Simulation summary

cubic Cs2CdPbI6 (#225) by LDA => volume 43 Å³ per atom
tetragonal KLiHI (#99), (100)-plane biaxial strain: -1.5% by PET-MAD-S 1.6 (machine-learned potential) => volume 27 Å³ per atom
tetragonal ordered Ge2.5Si0.5N4 (#82) by PBEsol => lattice constant a 6.798 Å, lattice constant c 6.741 Å, density 5.365 g/cm³, mean distance to the nearest neighbour 1.815 Å
Sc5InN6 (P-3m1) by MACE-MPA-0 (machine-learned potential) (remark: without LO-TO splitting) => highest zone-center phonon frequency 616 cm⁻¹
monoclinic HfZr2SiO8 (#10), in the unit cell of HfZr2TiO8 by rSCAN => calculated smallest direct gap 2.195 eV
GaAl3N4 (P-4m2), -1.2% biaxial strain in the (110) plane by PBEsol (remark: without LO-TO splitting) => highest zone-center phonon frequency 818 cm⁻¹
trigonal HfSSe (#156) by vdW-DF2 => volume 26 Å³ per atom
orthorhombic NbW (#65) by MACE-MPA-0 (machine-learned potential) => volume 17 Å³ per atom
trigonal PbSi3Ge4 (#156) by PET-MAD-S 1.6 (machine-learned potential) => shear modulus (Hill average) 34.53 GPa, Young's modulus (Hill average) 87.67 GPa, elastic constant C11 111.5 GPa, elastic constant C12 39.62 GPa, elastic constant C13 35.03 GPa, elastic constant C33 129.1 GPa
B27 iron monoboride by r2SCAN => net magnetic moment 1.1 μB per atom [experiment: saturation moment per atom = 0.56 μB (extrapolated to 0 K)]
NaCl-type barium sulfide by vdW-DF-cx => volume 32 Å³ per atom [experiment: volume = 32.58 Å³/atom (diffraction)]
rhombohedral ordered Cd0.5Hg0.5Te (#160) by Stillinger-Weber (force field) => lowest optical phonon at the zone centre (negative if imaginary) 45.36 cm⁻¹